| Compound | Space group | Case | experiment | Method | Remark | Result |
|---|---|---|---|---|---|---|
| MgZnO2 | Fmm2 | - | - | vdW-DF-cx | - | ΔEf -2.15 eV per atom |
| Sc₂BN₃ | #164 | - | - | r2SCAN meta-GGA | - | frequency of the lowest Γ-point optical mode (negative values denote imaginary frequencies) -536.5 cm⁻¹ |
| polar orthorhombic ZrO₂ | - | -3% biaxial strain in the (001) plane | unstrained ZrO2 (phase not stated): band gap 5.8 eV | r2SCAN+rVV10 | - | theoretical energy gap 4.31 eV |
| ZrTaNbN₃ | #38 | +1.5% uniaxial strain along [100] | - | PET-OMat-S (machine-learned potential) | - | E(ε) − E(0) 3.323 meV/atom; uniaxial stress σ (positive in tension) 6.203 GPa |
| ScVSiGe | Pmc21 | -2.4% biaxial strain in the (100) plane | - | DFT (PBEsol) | - | unit-cell edge length a 3.774 Å; b 4.945 Å; c-axis length 6.507 Å; calculated density 5.376 g/cc; average nearest-neighbor distance ⟨dNN⟩ 2.505 Å; smallest first-neighbour distance of scandium 2.541 Å |
| La₃Zn | #221 | - | - | SevenNet-l3i5 (machine-learned potential) | - | ΔEf -0.09 eV per atom |
| Pb₂HfSnO₆ | #123 | at 10 GPa | - | HSE06 hybrid DFT | - | theoretical energy gap 3.64 eV |
| Cu2InGaO4 | C2/m | -1% uniaxial strain along [001] | - | r2SCANh+D4 | - | theoretical smallest valence-to-conduction band gap at the same k-point 1.843 eV |
| TiSn₂S₃Se₃ | #156 | - | - | PET-OMat-S+D3(BJ) (machine-learned potential) | - | compression modulus 40 GPa |
| HfSi₂O₆ | #21 | - | - | DFT-LDA | - | effective mass of electrons 0.56 m_0 |
| HfSiN₂O | #9 | - | - | HSE06+D3(BJ)-ATM | - | theoretical smallest valence-to-conduction band gap at the same k-point 5.015 eV |
| Na3SI | R3 | on the lattice of Ag3SI | - | DFT (PBE) | - | average nearest-neighbor distance ⟨dNN⟩ 2.644 Å; mean distance between the sodium site and the 2 closest atoms 2.474 Å |
| InN | - | -1.5% uniaxial strain along [0001] | InN (F-43m): highest zone-centre phonon 457 cm⁻¹ (film, Raman scattering) | vdW-DF-cx | without LO-TO splitting | ω_max(Γ) 542 cm⁻¹ |
| NbMoSe₂Te₂ | - | ultrathin sheet, +3% biaxial strain in its plane | - | DFT (PBEsol) | doubtful | WF 4.92 eV |
| BaY₂Ta₂O₉ | #139 | at 4 GPa | - | DFT (PBEsol) | - | directionally averaged hole effective mass (harmonic mean) 1.494 m_0 |
| Na₂CaVF₇ | #74 | - | - | PBE+U | - | cell volume per atom 15.2 Å^3/atom |
| InAl₂As₃ | #156 | - | - | HSE06 hybrid DFT | - | theoretical smallest valence-to-conduction band gap at the same k-point 1.701 eV |
| Pb₂BiTaO₆ | #25 | - | - | rev-vdW-DF2 | - | effective mass of electrons 0.54 m_0 |
| 21R-SiC | R3m | +1.6% biaxial strain in the (0001) plane | unstrained SiC (P3m1): volume 10.33 Å³/atom (diffraction) | PET-MAD-S 1.6 (machine-learned potential) | - | cell volume per atom 10.7 Å^3/atom |
| ZrTaN₂ | #187 | - | - | SevenNet-0 (machine-learned potential) | - | elastic constant C11 233.8 GPa; elastic constant C12 241.2 GPa; elastic constant C13 165.6 GPa; elastic constant C33 566.7 GPa; elastic constant C44 52.55 GPa |
| Cs2BrI | P4/mmm | - | - | MACE-MPA-0 (machine-learned potential) | - | compression modulus 11 GPa |
| VN | #187 | on the lattice of TaN | - | PET-OMAD-S (machine-learned potential) | without LO-TO splitting | ω_max(Γ) 415 cm⁻¹ |
| ZrAs | Fm-3m | - | - | WC | - | DOS near EF (about ±0.2 eV) 0.496 states/eV per atom; average vF 7.364 10⁵ m/s |
| cubic Li₂S | - | +2% biaxial strain in the (001) plane, other dimensions held | - | DFT (PBEsol) | - | frequency of the lowest Γ-point optical mode (negative values denote imaginary frequencies) 310.2 cm⁻¹; relative permittivity εr (electronic contribution, averaged over directions) 3.936; directionally averaged long-wavelength refractive index 1.984; birefringence (ne − no) -0.004 |